CsCl-type LaAg was studied in HSE, where its mean atomic volume equals 28.4 Å^3/atom. Experiment gives LaAg (Pm-3m) a volume of 26.58 Å³/atom (diffraction). rhombohedral Hg₃S₂Se (R3m) was studied in PET-OMat-S (machine-learned potential), where its B0 equals 46 GPa. tetragonal Na₅PS (P4/mmm) was studied in BEEF-vdW (remark: doubtful), where its hole effective mass (harmonic mean over directions) equals 0.763 m_e. Within r²SCAN, orthorhombic Ba₂YAlO₅ (Imma) is found to have an E_form of -3.33 eV atom⁻¹. chalcopyrite CdGeAs₂ was studied in revM11, where its calculated Eg^dir equals 4.007 eV. Experiment gives CdGeAs2 (I-42d) a band gap of 0.57 eV. hexagonal Mg₃Cu₂Ag₃ (P6̄2m) was studied in AM05, where its mean atomic volume equals 16.4 Å^3/atom. Within r²SCAN, monoclinic SrCaHf₃O₈ (Cm) is found to have an average electron effective mass of 1.10 m_e. Within PET-OMat-S (machine-learned potential), tetragonal AgZn₂AlTe₄ (I4̄2m) is found to have a mean atomic volume of 30.5 Å^3/atom.